Simulation summary

When SrCaNCl (space group No. 166) is calculated with DFT-PBEsol, the static dielectric constant is 15.

We ran DFT-HSE06 on NaAg2ScCl6 (sodium silver scandium chloride) (space group No. 148) (+1% uniaxial strain along [1-100]) (remark: doubtful: the cell may not be fully relaxed) and found that its calculated energy gap is 4.7 eV.

When LaSeF (lanthanum fluoride selenide) (space group No. 166) is calculated with DFT-HSE06, the calculated energy gap is 3.1 eV. Experiment gives LaSeF (P4/nmm) a band gap of 2.3 eV (powder, diffuse reflectance).

We ran optPBE-vdW on KPS (space group P21/m) and found that its volume per atom is 28 Å³/atom.